Computed values

With r²SCAN+rVV10, we obtain for MgSnSeTe (P-6m2) (at 0.5 GPa) a volume of 34.8 A^3/atom.

Calculations on cubic perovskite lead metastannate (No. 221) with r²SCAN (remark: doubtful) yield a theoretical band gap E$_g$ of 2.19 eV. Experiment gives PbSnO3 (Fd-3m) a band gap of 2.8 eV (powder, UV-vis diffuse reflectance).

Calculations on NaMg$_4$LaSb$_4$ (No. 10) with r²SCAN yield a harmonic mean of the directional hole effective masses of 0.277 mₑ.

Calculations on MoTi4CN4 (Imm2) (+2.25% uniaxial strain along [010]) with GGA-PBE yield an electronic density of states near the Fermi level (within about 0.2 eV) of 0.488 states/eV per atom, an E(ε) − E(0) of 8.152 meV/atom and a uniaxial tensile stress (negative in compression) of 10.80 GPa.

With MACE-MPA-0 (machine-learned potential), we obtain for Ge$_2$TiSnO$_6$ (No. 99) (remark: without LO-TO splitting) an ω$_{max}$(Γ) of 865 cm^-1.

Calculations on SnGe3 (P63mc) (+1% biaxial strain in the (0001) plane) with MACE-MPA-0 (machine-learned potential) (remark: without LO-TO splitting) yield an ω$_{max}$(Γ) of 234 cm^-1.

With GGA-PBE, we obtain for Be$_2$TeS (No. 115) a volume of 18.4 A^3/atom.

Calculations on a nanosheet of InGaS$_2$ with GLLB-SC yield a conduction-band effective mass of 0.28 mₑ.